{"formula": "cubic Gd3Au3As4", "sg": "I-43d", "xc": "PBE+U", "largest spin moment on one atom [μB]": 6.900}
{"formula": "tetragonal Re2MoO9", "sg": "P4/mmm", "case": "+2.4% biaxial strain in the (001) plane, other dimensions held", "xc": "PET-MAD-S 1.6 (machine-learned potential)", "energy relative to the unstrained cell [meV/atom]": 28.95, "mean in-plane stress, positive in tension [GPa]": 13.68}
{"formula": "tetragonal ZrTi3Nb2N6", "sg": "P4/mmm", "xc": "r2SCAN meta-GGA", "volume [Å³ per atom]": 10.4}
{"formula": "hexagonal ReSSe", "sg": "P6_3mc", "case": "at 3 GPa", "xc": "r²SCAN+rVV10", "calculated band gap [eV]": 0.00, "measured": "ReSSe (alloy, P-1) at ambient pressure: optical gap = 1.39 eV (exciton peak in optical absorption)"}
{"formula": "B31 NiSi", "case": "+2% biaxial strain in the (001) plane", "xc": "DFT (PBE)", "density of states within about 0.2 eV of the Fermi level [states/eV per atom]": 0.264, "energy relative to the unstrained cell [meV/atom]": 7.710, "mean in-plane stress, positive in tension [GPa]": 5.146}
{"formula": "NiAs-type FeTe", "xc": "r2SCAN meta-GGA", "remark": "doubtful", "volume [Å³ per atom]": 17.2, "measured": "volume = 17.67 Å³/atom (diffraction)"}
{"formula": "AlN", "sg": "Fm-3m", "xc": "HSEsol", "calculated band gap [eV]": 5.87, "measured": "AlN (phase not stated): band gap = 6.3 eV (5 K)"}
{"formula": "orthorhombic In3GaP2As2", "sg": "Pmm2", "xc": "PET-MAD-S 1.6 (machine-learned potential)", "formation energy [eV per atom]": -0.38}
{"formula": "hexagonal PaN", "sg": "P6_3mc", "xc": "rev-vdW-DF2", "formation energy [eV per atom]": -1.27}
{"formula": "SiO2", "sg": "P6222", "case": "-2.4% uniaxial strain along [1-100]", "xc": "PW91", "remark": "doubtful", "hole mass (harmonic mean over directions) [m_e]": 2.526}
{"formula": "trigonal Cd2ZnSeTe2", "sg": "P3m1", "xc": "DFT (PBE)", "lowest optical phonon at the zone centre (negative if imaginary) [cm⁻¹]": 28.04}
{"formula": "orthorhombic YRe2SiC", "sg": "Cmcm", "xc": "r2SCAN meta-GGA", "density of states within about 0.2 eV of the Fermi level [states/eV per atom]": 0.424}